{"formula": "Cs2PtBi2", "sg": "Cmcm", "xc": "r²SCAN+rVV10", "calculated energy gap [eV]": 0.67}
{"formula": "ZnCdTaN3", "sg": "C2/m", "xc": "DD-r²SCANH", "calculated energy gap [eV]": 2.21}
{"formula": "Ru4CoIr7", "sg": "C2", "xc": "r²SCAN", "calculated energy gap [eV]": 0.00}
{"formula": "In2PBi", "sg": "I-42d", "xc": "r²SCAN", "calculated energy gap [eV]": 0.00}
{"formula": "LaScV2O8", "sg": "I-4m2", "xc": "PBEsol", "calculated energy gap [eV]": 2.69}
{"formula": "Rb2O (rubidium oxide)", "sg": "R-3m", "xc": "sX-LDA", "calculated energy gap [eV]": 0.87}
{"formula": "Pt2Co3Ni2Al7", "sg": "P2/m", "xc": "HSE12", "calculated energy gap [eV]": 0.00}
{"formula": "indium vanadate-V", "xc": "HSE06", "calculated energy gap [eV]": 3.11}
{"formula": "Pd2Al", "sg": "Pnma", "case": "(100) surface, 10.8 Å film", "xc": "v2-sregTM", "calculated energy gap [eV]": 0.00}
{"formula": "rutile HfO2", "sg": "P42/mnm", "experimental value": "HfO2 (P21/c): band gap = 5.9 eV", "xc": "HSE06@PBE", "calculated energy gap [eV]": 5.82}
{"formula": "MgCdO2", "sg": "Pmmn", "xc": "OFR2", "calculated energy gap [eV]": 1.20}
{"formula": "BaWO4 (barium tungstate)", "sg": "P21/m", "case": "(001) slab, 14.6 Å slab", "xc": "HSE06", "calculated energy gap [eV]": 4.10}
{"formula": "NbSn2", "sg": "I4/mmm", "experimental value": "NbSn2 (Fddd): band gap = 0 eV (a metal, no gap)", "xc": "HSEsol", "calculated energy gap [eV]": 0.00}
{"formula": "Ca2Zr3O8", "sg": "C2/m", "case": "(100) surface, 10.5 Å film", "xc": "HSE06", "calculated energy gap [eV]": 4.62}
{"formula": "Na6AsBi", "sg": "P-6m2", "xc": "r²SCAN", "calculated energy gap [eV]": 0.30}
{"formula": "La2LuScO6(11-20)", "sg": "P3m1", "case": "7.4 Å slab", "xc": "HSE06", "calculated energy gap [eV]": 4.05}
{"formula": "Pd5NiGeSi2(010)", "sg": "Amm2", "case": "22.5 Å slab", "xc": "PBEsol", "calculated energy gap [eV]": 0.00}
{"formula": "In2PAs", "sg": "Cm", "case": "(010) surface, 8.5 Å film", "xc": "HSE06", "calculated energy gap [eV]": 1.69}
{"formula": "Ti2NbZn", "sg": "I4/mmm", "xc": "HSE06", "calculated energy gap [eV]": 0.00}
{"formula": "LaLuTa2N4O2", "sg": "Fmm2", "xc": "HSE06", "calculated energy gap [eV]": 2.02}
{"formula": "FrLuSe2", "sg": "R-3m", "xc": "HSE06", "calculated energy gap [eV]": 2.65}
{"formula": "BaPdAg2Ga4", "sg": "R-3m", "xc": "HSE06", "calculated energy gap [eV]": 0.00}
{"formula": "Ir3Rh2Cu2", "sg": "Imm2", "xc": "HSE06", "calculated energy gap [eV]": 0.00}
{"formula": "NiB (nickel monoboride)", "sg": "I41/amd", "experimental value": "NiB (Cmcm): band gap = 0 eV (metallic, no gap)", "xc": "LDA", "calculated energy gap [eV]": 0.00}